Calculated properties

When AgHg2GaS4 in I-42m is calculated with DFT (r2SCAN), the minimum optical phonon frequency ω_min at the Γ point (imaginary modes negative) is 23.47 cm^-1.
We ran r2SCAN+rVV10 on W2Mo2Se3Te5 in P3m1 (-4.5% biaxial strain in the (0001) plane) and found that its unit-cell parameter a is 3.299 Å, its c-axis lattice parameter is 28.22 Å, its crystallographic density D_x is 8.955 g/cm³, its avg. NN distance r_NN is 2.608 Å, its shortest bond length from W to its first coordination sphere is 2.525 Å and its longest center-to-vertex distance in the W coordination polyhedron is 2.701 Å.
When Ba2Au4CuGe3 in P-4m2 is calculated with DFT (PBEsol), the V/N is 21.6 Å^3/atom.
We ran OFR2 on CaLa2RhO6 in R-3 (-2.25% biaxial strain in the (0001) plane, other dimensions held) and found that its spin polarization near the Fermi level is -92.02 % and its largest on-site spin moment is 0.603 μ_B.
We ran HSE03 on A15 trichromium silicide and found that its D(E) averaged from about 0.2 eV below to about 0.2 eV above E_F is 0.470 states/eV per atom.
When Ba4PbSeI2 in P2/m is calculated with PET-OMat-S+D3(BJ) (machine-learned potential), the incompressibility is 20 GPa.
We ran DFT (PBEsol) on IrAgZnGa in F-43m (on the lattice of IrRhZnGa) and found that its calculated E_gap is 0.00 eV.
We ran DD-RSH-CAM on K2MnBr4 in I4/mmm (remark: not the ground state) and found that its largest on-site spin moment is 4.689 μ_B.
When elemental selenium (Se) in C2/c is calculated with r2SCAN+D3(BJ), the crystallographic density D_x is 4.465 g/cm³, the avg. NN distance r_NN is 2.348 Å, the unit-cell parameter a is 20.30 Å, the unit-cell parameter b is 10.27 Å, the c-axis lattice parameter is 9.149 Å and the conventional unit cell angle β is 99.95 deg. Experimentally, Se (hexagonal chains, P3121) has a density of 4.81 g/cm³ (298 K).
When AuZn5 in Cmmm is calculated with DFT (r2SCAN), the R at 589 nm is 84.02 %, the refractive index at 589 nm is 1.397, the optical constant k at λ = 589 nm is 5.406 and the optical constant k at λ = 193 nm is 1.798.
When CsKSF6 in P312 is calculated with DFT (r2SCAN), the absorption edge at α = 10 μm⁻¹ is 4.370 eV, the R at 589 nm is 5.494 %, the refractive index at 589 nm is 1.612, the optical constant k at λ = 589 nm is 0.000, the refractive index at 193 nm is 1.505 and the optical constant k at λ = 193 nm is 0.004.
When Ni3CuAl2 in P3m1 (+2.4% (11-20) biaxial strain, out-of-plane dimension fixed) is calculated with DFT (r2SCAN), the calculated E_gap is 0.00 eV.
We ran PET-OMAD-S (machine-learned potential) on ordered CdSnS1.5Se0.5 in R-3m and found that its formation energy per atom is -0.49 eV/atom.
We ran DFT (r2SCAN) on PtMo2Se2Te4 in P-6m2 and found that its calculated E_gap is 0.00 eV.
We ran MACE-MPA-0 (machine-learned potential) on MgMn4Se2Te3 in I-4m2 and found that its V/N is 30.6 Å^3/atom.
When indium orthophosphate (InPO4) in P6_222 is calculated with WC (remark: without LO-TO splitting), the maximum zone-center phonon frequency (no LO-TO splitting) is 1155 cm^-1.
We ran OFR2 on Ti2Pt2In in P4/mbm and found that its R at 589 nm is 57.07 %, its optical constant k at λ = 589 nm is 3.510, its refractive index at 193 nm is 1.112 and its optical constant k at λ = 193 nm is 2.402.
We ran r2SCAN+rVV10 on Nb8Te3 in R-3m and found that its D(E) averaged from about 0.4 eV below to about 0.4 eV above E_F is 0.924 states/eV per atom.
When Hf3FeRh2 in P4/mmm (+2.4% biaxial strain in the (001) plane, other dimensions held) is calculated with DFT (r2SCAN) (remark: doubtful), the magnetization M is 0.20 μB per atom.
When SrPdFeAs2 in F222 is calculated with DFT-LDA, the magnetization M is 0.00 μB per atom.
We ran CHGNet 0.3.0 (machine-learned potential) on Fe2AlB2 in Cmmm (+3.6% uniaxial strain along [100]) and found that its V/N is 9.2 Å^3/atom. In the lab, unstrained Fe2AlB2 (Cmmm) shows a volume of 9.28 Å³/atom (diffraction).
When Fe3Ni in Cmmm is calculated with hybrid DFT (HSE06) (remark: doubtful: it includes the strain energy of another functional's geometry), the formation energy per atom is 0.01 eV/atom.
We ran PET-MAD-S 1.6+D3(BJ) (machine-learned potential) on C22I14 in C2/m (remark: without LO-TO splitting) and found that its maximum zone-center phonon frequency (no LO-TO splitting) is 2008 cm^-1.
We ran DFT (PBEsol) on Ti3Pt2NiSi3 in P3m1 (uniaxial [11-20] strain of -1%) (remark: doubtful) and found that its m_e* is 1.93 m_0.